We ran HSE06 on cubic Cu4MoO5 in P-43m and found that its V/N is 24.0 A^3/atom.
When trigonal La9O26Si6 in P3 is calculated with r²SCAN, the V/N is 14.4 A^3/atom.
We ran HSE06+D3 on trigonal AlLuS2Te in P-3m1 and found that its V/N is 25.6 A^3/atom.
When monoclinic AsGaO4 in P2_1/c is calculated with r2SCAN+rVV10, the V/N is 9.4 A^3/atom. As measured, AsGaO4 (P3121) has a volume of 13.61 Å³/atom (173 K, diffraction).
We ran r²SCAN on hexagonal ILu4Ni3Si3 in P-6m2 and found that its V/N is 19.4 A^3/atom.
We ran r2SCAN+rVV10 on rhombohedral HfMgTe3 in R-3 and found that its V/N is 29.7 A^3/atom.
We ran r²SCAN on Al35VN36 in P3m1 and found that its V/N is 10.4 A^3/atom.
When tetragonal Ba8Hf6O19 in P4/mmm is calculated with r²SCAN, the V/N is 16.2 A^3/atom.
We ran r²SCAN on tetragonal MgZr4 in I4/m and found that its V/N is 22.9 A^3/atom.
When Cu2AuAl3O6 in P-3m1 is calculated with r²SCAN, the V/N is 10.3 A^3/atom.
We ran r²SCAN on Hg3Ge23 in Pm-3n and found that its V/N is 23.1 A^3/atom.
When Ca6Mg23 in Fm-3m is calculated with PBEsol, the V/N is 26.1 A^3/atom.